First-principles data

Crystal, Symmetry, System, Theory, Remark, Result, measured
AuBa2O2Cl, #166, "Br on the Cl site, 1 of 7 replaced", HSE06, doubtful: it includes the strain energy of another functional's geometry, energy of substitution 0.36 eV, -
Cr, #229, -, r²SCAN+rVV10, -, "near-Fermi-level density of states (DOS, window half-width ≈ 0.4 eV) 0.700 states/eV per atom", -
Y3RhPd2Ga3, P-62m, -, HSE06, -, mean atomic volume 19.5 Å^3/atom, -
ZrSHBr, -, two-dimensional crystal, PBEsol, doubtful, E_vac − E_VBM 6.67 eV, -
AlAuTa, #129, "(100) slab, 8.5 Å thin film", r²SCAN, -, electron work function 4.05 eV, -
SiTe, #166, "two-dimensional crystal, 3L", HISS, -, "near-Fermi-level density of states (DOS, window half-width ≈ 0.2 eV) 0.089 states/eV per atom", -
Al4CuNi3, #229, -, r²SCAN, -, "near-Fermi-level density of states (DOS, window half-width ≈ 0.4 eV) 0.335 states/eV per atom", -
AgPt2Mn, #123, "neutral Pt-on-Ag antisite defect, 32-atom supercell, referenced to the pure elements", MACE-MPA-0 (machine-learned potential), -, energy of formation 0.05 eV, -
Sn4Te5, #164, -, r²SCAN+rVV10, -, "near-Fermi-level density of states (DOS, window half-width ≈ 0.4 eV) 0.455 states/eV per atom", -
InCuAg4, #8, "neutral Cu-on-Ag antisite defect (next to 8 Ag and 4 In), 36-atom supercell, referenced to the pure elements", WC, doubtful: it includes the strain energy of another functional's geometry, energy of formation 0.38 eV, -
InGa2PSb2, Cm, "(010) surface, 8.5 Å film", PBEsol, -, calculated electronic band gap 0.78 eV, -
CuPd2Sc3, #164, "(10-10) slab, 11.9 Å thin film", PBEsol, -, "near-Fermi-level density of states (DOS, window half-width ≈ 0.2 eV) 0.752 states/eV per atom", -
TiCu2, P6/mmm, -, optB86b-vdW, -, "near-Fermi-level density of states (DOS, window half-width ≈ 0.2 eV) 0.752 states/eV per atom; mean Fermi velocity ⟨vF⟩ 3.926 10⁵ m/s", -
Ga3Cu8Ca3, #2, -, PBEsol, -, "near-Fermi-level density of states (DOS, window half-width ≈ 0.4 eV) 0.420 states/eV per atom", -
H4MnAs3NS6, #146, "O on the N site, 1 of 4 replaced", HSE06, "doubtful: the k-mesh, or the interpolation on it, may be too coarse", calculated maximum gap around the Fermi energy 2.285 eV, undoped H4MnAs3NS6 (R3): band gap = 2.08 eV (optical absorption edge)
AlScLu2O6, #146, "neutral Lu vacancy defect (site 1 of 2), 40 atoms/cell", r²SCAN, -, M_tot per cell 3 μ_B; maximum local spin moment 0.344 μ_B, -
HfTiGe, I4/mmm, "neutral B interstitial, 30-atom cell", r²SCAN, -, "near-Fermi-level density of states (DOS, window half-width ≈ 0.4 eV) 0.688 states/eV per atom", -
Cu4AgF8, #12, "neutral F vacancy defect (site 1 of 3), 26 atoms/cell", LDA, -, M_tot per cell 4.953 μ_B; maximum local spin moment 0.605 μ_B, -
Rh11CdTa4, #123, middle pair, HSE06, -, "near-Fermi-level density of states (DOS, window half-width ≈ 0.4 eV) 0.440 states/eV per atom", -
MgBa2Ge2O7, #113, "S on the O site (next to 1 Ge), 1 of 14 replaced", PBEsol, -, energy of substitution 2.40 eV, -
Pd3IrAs8, #148, -, PBEsol, -, E_f -0.38 eV per atom, -
ordered MgZr0.5Ti0.5, #99, -, SCAN+rVV10, -, calculated electronic band gap 0.00 eV, -
V4W3Mn, P4/mmm, "neutral W vacancy (8-fold site), 32-atom cell", r²SCAN, -, "near-Fermi-level density of states (DOS, window half-width ≈ 0.4 eV) 0.755 states/eV per atom", -
Sb3Te2Se2, #12, "(010) slab, 10.7 Å thin film", HSE06, -, calculated electronic band gap 0.00 eV, -
SnRhIrHf, #119, -, HSE06, -, E_f -0.94 eV per atom, -
Al4AgCu3Pt2Rh2Ti4, #121, -, HSE06, -, mean atomic volume 14.4 Å^3/atom, -
Cd2SrGe2, #139, "(100) slab, 4.5 Å thin film", HSE06, -, "near-Fermi-level density of states (DOS, window half-width ≈ 0.2 eV) 0.290 states/eV per atom", -
MnO, #189, -, HSE06, -, mean atomic volume 12.1 Å^3/atom, MnO (Fm-3m): volume = 10.98 Å³/atom (diffraction)
Sn2VTi2S10, #12, "two-dimensional crystal, 2L", r²SCAN+D3(BJ), -, E_vac − E_VBM 6.47 eV, -
RuLaNAs, #129, "(100) slab, 6.1 Å thin film", HSEsol, -, electron work function 3.38 eV, -
UAuCu4, F-43m, -, HSE06, not the ground state, "near-Fermi-level density of states (DOS, window half-width ≈ 0.4 eV) 0.774 states/eV per atom; electron spin polarization in an energy window around EF 50.11 %; maximum local spin moment 2.061 μ_B", -
In3NP2, P3m1, "neutral N vacancy (site 2 of 2), 36-atom cell, from the pure elements", SevenNet-l3i5 (machine-learned potential), -, energy of formation 0.11 eV, -